r2SCAN+D3(BJ) predicts that hexagonal Sb2Te (space group P-3m1) (+3% biaxial strain in the (0001) plane, other dimensions held) (remark: without LO-TO splitting) has a highest zone-center phonon of 166 cm⁻¹. As measured, Sb2Te (P-3m1) has a highest zone-centre phonon of 162 cm⁻¹ (film, Raman at room temperature).

PBEsol predicts that LaPtAl$_{4}$Ge$_{2}$ (space group R$\bar{3}$m) (on the lattice of LaNiAl4Ge2) (remark: without LO-TO splitting) has a highest zone-center phonon of 335 cm⁻¹.

PBEsol predicts that InAl6N7 (space group R3m) (remark: without LO-TO splitting) has a highest zone-center phonon of 857 cm⁻¹.

r²SCAN predicts that Pb$_{2}$AlNbO$_{6}$ (space group Fm$\bar{3}$m) (+3.6% shear strain between [001] and [110]) (remark: without LO-TO splitting) has a highest zone-center phonon of 813 cm⁻¹.

r²SCAN gives TaWGeSi$_{3}$ (space group P4mm) (remark: without LO-TO splitting) a highest zone-center phonon of 388 cm⁻¹.

HSE06 predicts that NbRh3 (space group Pm-3m) (+1.5% biaxial strain in the (110) plane) (remark: without LO-TO splitting) has a highest zone-center phonon of 238 cm⁻¹.

PBEsol gives Sr$_{2}$Pd$_{2}$Ag (space group Immm) (remark: without LO-TO splitting) a highest zone-center phonon of 170 cm⁻¹.

PET-MAD-S 1.6+D3(BJ) (machine-learned potential) predicts that Rb4ClBr3 (space group Pm-3m) (remark: without LO-TO splitting) has a highest zone-center phonon of 107 cm⁻¹.

HISS predicts that ZnPt$_{2}$In (space group Pmm2) (remark: without LO-TO splitting) has a highest zone-center phonon of 195 cm⁻¹.

rVV10 predicts that Ag2Bi2O2SSe (space group P4mm) (remark: without LO-TO splitting) has a highest zone-center phonon of 397 cm⁻¹.

r²SCAN predicts that HgMoO$_{4}$ (mercury(II) molybdate) (space group C2/c) (-1.2% biaxial strain in the (100) plane) (remark: without LO-TO splitting) has a highest zone-center phonon of 929 cm⁻¹.

r²SCAN gives wurtzite CdTe (space group P63mc) (+1% uniaxial strain along [0001]) (remark: without LO-TO splitting) a highest zone-center phonon of 139 cm⁻¹. When unstrained CdTe (F-43m) is measured, the highest zone-centre phonon is 141 cm⁻¹ (Raman scattering).

PET-OMAD-S (machine-learned potential) predicts that Ti$_{2}$NbCN$_{2}$ (space group Imm2) (remark: without LO-TO splitting) has a highest zone-center phonon of 684 cm⁻¹.

GFN1-xTB (tight binding) gives RePt8 (space group I4/mmm) (remark: without LO-TO splitting) a highest zone-center phonon of 131 cm⁻¹.

r²SCAN predicts that Ta$_{2}$Se$_{3}$ (space group P2$_{1}$/m) (-2% biaxial strain in the (010) plane) (remark: without LO-TO splitting) has a highest zone-center phonon of 285 cm⁻¹.

rev-vdW-DF2 gives rock salt barium telluride (space group Fm$\bar{3}$m) (+3% biaxial strain in the (110) plane) (remark: without LO-TO splitting) a highest zone-center phonon of 96 cm⁻¹.